DFT results

| formula | space group | system | method | remark | result | experiment |
|---|---|---|---|---|---|---|
| hexagonal Li<sub>3</sub>Sb | - | - | DFT (LDA) | - | volume 18 Å³ per atom | volume 19.88 Å³/atom (diffraction) |
| In<sub>2</sub>GaSb<sub>3</sub> | P3m1 | - | DFT (LDA) | - | lowest optical phonon at the zone centre (negative if imaginary) 31.68 cm⁻¹ | - |
| PbZnSiS4 | R3m | at 6 GPa | PBE+D3(BJ) | - | density of states within about 0.2 eV of the Fermi level 0.278 states/eV per atom | - |
| WGa<sub>2</sub>B<sub>2</sub> | Imm2 | - | MACE-MPA-0 (machine-learned potential) | - | lowest optical phonon at the zone centre (negative if imaginary) 79.53 cm⁻¹ | - |
| GaAlSb<sub>2</sub> | R3m | - | PBE0@PBE | - | computed smallest direct gap 1.129 eV | - |
| ZrPtS<sub>2</sub>Se<sub>2</sub> | Pm | - | PBE+D3(BJ) | - | lowest optical phonon at the zone centre (negative if imaginary) 89.91 cm⁻¹ | - |
| CoW<sub>3</sub> | Fm-3m | - | EAM (force field) | - | volume 15 Å³ per atom | - |
| CaPbAl4Te8 | P422 | - | PET-MAD-S 1.6 (machine-learned potential) | - | volume 32 Å³ per atom | - |
| InGaO<sub>3</sub> | Cm | uniaxially strained by +2% along [010] | DFT (LDA) | doubtful | hole mass (harmonic mean over directions) 0.693 m_e | - |
| NbMo | Cmmm | under +2.25% shear between [010] and [100] | DFT (LDA) | without LO-TO splitting | highest zone-center phonon frequency 257 cm⁻¹ | - |
| SnPtS<sub>2</sub>Se<sub>2</sub> | P3m1 | uniaxially strained by +2.4% along [1-100] | r²SCAN+D3(BJ) | - | energy relative to the unstrained cell 5.139 meV/atom; uniaxial stress, positive in tension 3.065 GPa | - |
| AlCu | P4/mmm | under biaxial strain of +2.25% in the (001) plane | MACE-MPA-0 (machine-learned potential) | - | energy relative to the unstrained cell 1.859 meV/atom; mean in-plane stress, positive in tension 0.939 GPa | - |
| Re<sub>3</sub>MoO<sub>12</sub> | P4/mmm | - | DFT-PBEsol | - | lattice constant a 5.334 Å | - |
| CoPd | Pm-3m | - | DFT-PBE | - | volume 14 Å³ per atom | - |
| HfO<sub>2</sub> | P4<sub>2</sub>/nmc | under biaxial strain of -1.2% in the (100) plane | DFT-PBEsol | - | computed band gap 4.5 eV | unstrained HfO2 (phase not stated): band gap 5.8 eV |
| AlB<sub>3</sub>N<sub>2</sub>As<sub>2</sub> | Imm2 | - | r²SCAN+D3(BJ) | - | formation energy -0.1 eV per atom | - |
| CdZnS<sub>2</sub> | P3m1 | 12% unlike-species pairs, P3m1 ordering | DFT (r2SCAN) | - | volume 22 Å³ per atom | - |
| InGaSe<sub>2</sub> | - | 2D sheet, in-plane ε<sub>xx</sub> = ε<sub>yy</sub> = +0.75% | DFT-PBEsol | - | energy relative to the unstrained cell 0.696 meV/atom; mean in-plane stress, positive in tension 0.587 N/m | - |
| AuBiNb<sub>2</sub>O<sub>6</sub> | Pmm2 | under biaxial strain of -1.5% in the (100) plane | DFT-PBEsol | - | volume 13 Å³ per atom | - |
| Sn<sub>5</sub>S<sub>3</sub>Se<sub>7</sub> | Cm | under +6.75% shear between [010] and [100] | PBEsol+D3(BJ) | - | computed band gap 0.3 eV | - |
| Hg2SeTe | P3m1 | -1.2% uniaxial strain along [11-20] | DFT (LDA) | doubtful: the gap is so narrow that the bands may be crossed or inverted | computed band gap 0.0 eV | - |
| CoPbH3 | Cmcm | +2.4% biaxial strain in the (010) plane, other dimensions held | DFT (LDA) | - | density of states within about 0.2 eV of the Fermi level 0.407 states/eV per atom; energy relative to the unstrained cell 6.722 meV/atom; mean in-plane stress, positive in tension 4.271 GPa | - |
| Y6TeO12 | R-3 | - | DFT-PBEsol | doubtful: it includes the strain energy of another functional's geometry | formation energy -3.3 eV per atom | - |
| Mg<sub>6</sub>ZnS<sub>7</sub> | R-3m | under biaxial strain of -0.75% in the (0001) plane | DFT-PBE | - | lattice constant a 3.660 Å; lattice constant c 63.41 Å; density 2.951 g/cm³; mean distance to the nearest neighbour 2.593 Å; shortest distance from S to its first shell of neighbours 2.561 Å; longest distance from S to its first shell of neighbours 2.610 Å | - |
| MnNiCl<sub>4</sub> | Cmmm | under +0.75% shear between [001] and [010] | DFT-PBE | - | mean distance to the nearest neighbour 2.432 Å; shortest distance from Mn to its first shell of neighbours 2.467 Å; longest distance from Mn to its first shell of neighbours 2.547 Å | - |
| LuScGa<sub>6</sub>N<sub>8</sub> | C2/m | - | HSEsol | - | computed smallest direct gap 1.302 eV | - |
| SiGe | P3m1 | - | GFN1-xTB (tight binding) | without LO-TO splitting | highest zone-center phonon frequency 437 cm⁻¹ | Si0.5Ge0.5 (diamond-type random alloy, Fd-3m): highest zone-centre phonon 490 cm⁻¹ (film, 300 K, Raman scattering) |
| Ni4GeSi | P-6m2 | at 3 GPa | PET-OMat-S (machine-learned potential) | - | volume 11 Å³ per atom | - |
| Sc2Pd3Al3 | P-4m2 | - | DFT-PBEsol | without LO-TO splitting | highest zone-center phonon frequency 356 cm⁻¹ | - |
| In<sub>2</sub>GaP<sub>2</sub>As | P3m1 | - | DFT-PBEsol | - | formation energy -0.2 eV per atom | - |
| Nb<sub>3</sub>WO<sub>8</sub> | Cmmm | - | DFT (r2SCAN) | - | volume 12 Å³ per atom | - |
| Sr2ZrNbO6 | P4/mmm | - | DFT-PBE | - | density 5.409 g/cm³; mean distance to the nearest neighbour 2.215 Å; lattice constant a 4.117 Å; lattice constant c 8.249 Å; mean distance from the Nb site to its 6 nearest neighbours 2.045 Å | - |